Simulation summary

- AgLu2AsSe2 (I-4m2): PBEsol lowest optical phonon at the zone centre (negative if imaginary) 15.78 cm⁻¹, mean electronic relative permittivity 6.896, long-wavelength refractive index (mean over directions) 2.626
- W3MoC4 (Cmm2): PBEsol resistivity at 300 K 10 μΩ cm
- La2PdCu (Amm2): LDA volume 24 Å³/atom
- 9R-BaRuO3 (R-3m), shear strain of +1.8% between the [1-100] and [11-20] directions: PBEsol lowest optical phonon at the zone centre (negative if imaginary) 53.05 cm⁻¹
- double perovskite NaLa2TaO6, ε_biax = -2.4% in the (010) plane: PBEsol (remark: without LO-TO splitting) highest zone-center phonon 734 cm-1
- RbCrTeS (Cm): WC (remark: doubtful: it includes the strain energy of another functional's geometry) energy of mixing from RbCrS2 and RbCrTe2 in the R3m structure 60.64 meV/atom
- Y3BiO2S4 (Cm): r2SCAN volume 20 Å³/atom
- KZn4Sb3 (P4/mmm): PBEsol formation energy -0.1 eV/atom
- zinc-blende CdTe (F-43m), at 3 GPa: DD-r²SCANH calculated smallest direct gap 1.919 eV [measured: CdTe (F-43m) at ambient pressure: band gap = 1.5 eV (single crystal, 300 K, photoacoustic absorption edge)]
- CsYSeTe (R3m): PBEsol bulk modulus 33 GPa
- LaNiAs (P63/mmc): HSE06 formation energy -1.3 eV/atom
- Zn5HgO6 (C2/m): PBEsol volume 10 Å³/atom
- NaLi2BiBr6 (R-3), +2.25% biaxial strain in the (0001) plane, other dimensions held: PBEsol lowest optical phonon at the zone centre (negative if imaginary) 46.55 cm⁻¹, mean electronic relative permittivity 3.700, long-wavelength refractive index (mean over directions) 1.924, birefringence (extraordinary less ordinary index) -0.229
- RuAl7 (P4/mmm): PBEsol bulk modulus 112 GPa
- VCrW (I4mm): PBEsol bulk modulus 267 GPa
- HfTaGaC (P-3m1): MACE-MPA-0 (machine-learned potential) (remark: without LO-TO splitting) highest zone-center phonon 522 cm-1
- BeZn3Se4 (R3m): AM05 (remark: doubtful: it includes the strain energy of another functional's geometry) formation energy -0.7 eV/atom
- D03 Fe3Ge: N12 density of states within about 0.2 eV of the Fermi level 0.790 states/eV per atom, mean Fermi velocity 2.483 10⁵ m/s, spin polarisation near the Fermi level -24.03 %, largest spin moment on one atom 2.434 μB [measured: Fe3Ge (Pm-3m): ordered moment = 2.2 μB (for Fe, magnetization and Mossbauer spectroscopy)]
- Cs2WBr6 (Fm-3m): LDA (remark: doubtful: a missing or small moment may come from starting with too little spin, or none) density of states within about 0.2 eV of the Fermi level 1.302 states/eV per atom
- ScZrRuCo (P4mm): optPBE-vdW formation energy -0.6 eV/atom
- NiAl3 (C2/m), +1% uniaxial strain along [100]: r2SCAN volume 14 Å³/atom
- ZrTiPd2Cu2In2 (P-4m2): r2SCAN volume 16 Å³/atom
- CuGeP2 (I-42d), ε_biax = +1% in the (001) plane: r²SCAN+rVV10 density of states within about 0.2 eV of the Fermi level 0.494 states/eV per atom
- TaNbMoP3 (Cm): HSE06 density of states within about 0.2 eV of the Fermi level 0.313 states/eV per atom